With PBEsol with its own U and V, we obtain for Na2Ti3O7 (P21/m) (on the r2SCAN structure) a computed band gap of 4.56 eV. Measurements on it find an optical gap of 3.7 eV (pristine, undoped, UV-vis diffuse reflectance). Calculations on titanite-type CaSi₂O₅ with r2SCAN+rVV10 yield a computed band gap of 5.86 eV. With AM05, we obtain for beta-Ag₈SnSe₆ (remark: it relaxed far from the starting structure) a computed band gap of 0.00 eV. Experimentally, Ag8SnSe6 (Pmn21) has a band gap of 0.82 eV. With PBE0, we obtain for CeMoO₄Cl (Pc) a computed band gap of 3.76 eV.